DFT results

At the HSE06@PBE level, cubic aluminum nitride(110) [F-43m, #216] (d_slab = 10.9 Å) shows an electron affinity χ of 2.7 eV. Experiment gives AlN (P63mc) an electron affinity of 1.9 eV.
At the HSE06@PBE level, the (11-20) surface of Mg2SSe [P3m1] (10.4 Å film) shows an electron affinity χ of 3.0 eV.
According to HSE06@PBE, the (0001) surface of alpha-quartz SiO2 [P3121] (9.1 Å film) has an electron affinity χ of 4.1 eV. In the lab, SiO2 (amorphous) shows an electron affinity of 0.9 eV (298 K).
At the GGA-PBE level, rock salt barium telluride(110) (d_slab = 7.5 Å) shows an electron affinity χ of 2.7 eV. Experimentally, BaTe (cubic, Fm-3m) has an electron affinity of 1.43 eV (298 K).
According to r2SCAN meta-GGA, rhombohedral MgO2Zn(11-20) [R3m, #160] (d_slab = 4.8 Å) has an electron affinity χ of 3.1 eV.
At the PBE+D3 level, monoclinic sodium hydroxide(010) [P2_1/m, #11] (d_slab = 5.1 Å) shows an electron affinity χ of 1.3 eV.
At the HSE06 hybrid DFT level, orthorhombic AlN2Sc(010) [Pmmn, #59] (d_slab = 10.9 Å) shows an electron affinity χ of 2.3 eV.
At the HSE06 hybrid DFT level, rhombohedral cesium oxide(11-20) [R-3m, #166] (d_slab = 8.5 Å) shows an electron affinity χ of 1.2 eV. As measured, Cs2O (R-3m) has an electron affinity of 0.6 eV.
At the PBEsol+D3 level, trigonal AlAsGa2P2(11-20) [P3m1, #156] (d_slab = 7.9 Å) shows an electron affinity χ of 4.1 eV.
According to rev-vdW-DF2, a 2D sheet of monoclinic MoTe4W [C2/m, #12] (2-layer) has an electron affinity χ of 4.0 eV.
According to HSE06@PBE, wurtzite magnesium telluride(10-10) (d_slab = 11.9 Å) has an electron affinity χ of 3.1 eV.
At the RPBE level, the (100) surface of SnSiO4 [P-421m] (6.8 Å film) shows an electron affinity χ of 5.5 eV.
At the r²SCAN+D3(BJ) level, a 2D sheet of monoclinic Sb4Se3Te3 [Cm, #8] (thickness 1 layer) (remark: doubtful) shows an electron affinity χ of 4.2 eV.
At the GGA-PBE level, a 2D sheet of Cl6Mg2Zn shows an electron affinity χ of 3.2 eV.
According to PBE+D3, zinc blende indium phosphide(110) (d_slab = 10.3 Å) has an electron affinity χ of 4.0 eV. In the lab, it shows an electron affinity of 4.38 eV (single crystal, (110) face, photoelectric threshold minus gap).
According to r2SCAN meta-GGA, the (010) surface of AlNbO4 [Pbcn] (11.3 Å film) has an electron affinity χ of 3.9 eV.
At the HSE06@PBE level, baddeleyite-type hafnium oxide(010) (d_slab = 10.3 Å) shows an electron affinity χ of 1.5 eV. Measurements on HfO2 (phase not stated) find an electron affinity of 2.5 eV.
According to GGA-PBE, trigonal AsIn2P(11-20) [P3m1, #156] (d_slab = 8.6 Å) has an electron affinity χ of 4.0 eV.
At the HSE06 hybrid DFT level, orthorhombic AlGa2Sb3(100) [Imm2, #44] (d_slab = 4.3 Å) shows an electron affinity χ of 3.5 eV.
According to GGA-PBEsol, rhombohedral AsGaInSb(11-20) [R3m, #160] (d_slab = 8.8 Å) has an electron affinity χ of 3.8 eV.
According to GGA-PBEsol, a 2D sheet of 1T-PtSSe (thickness 1 layer) (remark: doubtful) has an electron affinity χ of 4.6 eV.
According to HSE06@PBE, a sheet of InGaSe2 [P-3m1] (3 layers) (remark: doubtful) has an electron affinity χ of 4.4 eV.
According to DFT-LDA, rhombohedral CGePbSi(11-20) [R3m, #160] (d_slab = 3.8 Å) has an electron affinity χ of 4.1 eV.
At the PBE+D3(BJ) level, a 2D sheet of 3R-molybdenum disulfide [R3m, #160] (4-layer) (remark: doubtful) shows an electron affinity χ of 4.2 eV. When MoS2 (P63/mmc) is measured, the electron affinity is 4 eV.
At the GGA-PBEsol level, orthorhombic chromium tantalate(100) [Pmn2_1, #31] (d_slab = 7.6 Å) shows an electron affinity χ of 5.1 eV.
At the PBEsol+D3(BJ) level, the (100) surface of β-Ga2O3 [C2/m] (6.0 Å film) shows an electron affinity χ of 4.9 eV. Experimentally, it has an electron affinity of 4 eV (single crystal, (100) face, photoemission spectroscopy).
According to r2SCAN meta-GGA, rhombohedral GaN2Sc(10-10) [R-3m, #166] (d_slab = 5.4 Å) has an electron affinity χ of 2.4 eV.
At the HSE06@PBE level, hexagonal lithium antimonide(11-20) [P6_3/mmc, #194] (d_slab = 4.6 Å) shows an electron affinity χ of 2.4 eV. Experimentally, Li3Sb (hexagonal, P63/mmc) has an electron affinity of 2.9 eV (n-type photocathode).
According to r²SCAN+rVV10+SOC, a 2D sheet of monoclinic PtS4Sn [P2/m, #10] (3-layer) has an electron affinity χ of 5.0 eV.
According to RPBE+D3, orthorhombic C2GeSi3(100) [Imm2, #44] (d_slab = 9.6 Å) has an electron affinity χ of 4.6 eV.
According to GGA-PBE, a 2D sheet of AlBN2 has an electron affinity χ of 2.0 eV.
According to GGA-PBE, a sheet of TiSTe (remark: doubtful) has an electron affinity χ of 5.0 eV.